Calculated properties

bismuth disulfide (BiS2) [#12] | HSE06 | calculated energy gap 1.6 eV; vs measured: optical gap = 1.1 eV (at an unstated temperature, by UV-Vis-NIR spectroscopy)
hafnium triselenide (HfSe3) [#11] | G0W0 with spin-orbit coupling | calculated energy gap 1.1 eV; vs measured: optical gap = 1.02 eV (ZrSe3 type, diffuse reflectance spectroscopy)
TlSr8Cu15O16 [C2], no spin | HSE06 | calculated energy gap 2.5 eV
aluminum telluride (Al2Te3) [#167] | r2SCAN+rVV10 | calculated energy gap 0.6 eV; vs measured: Al2Te3 (phase not stated): band gap = 2.5 eV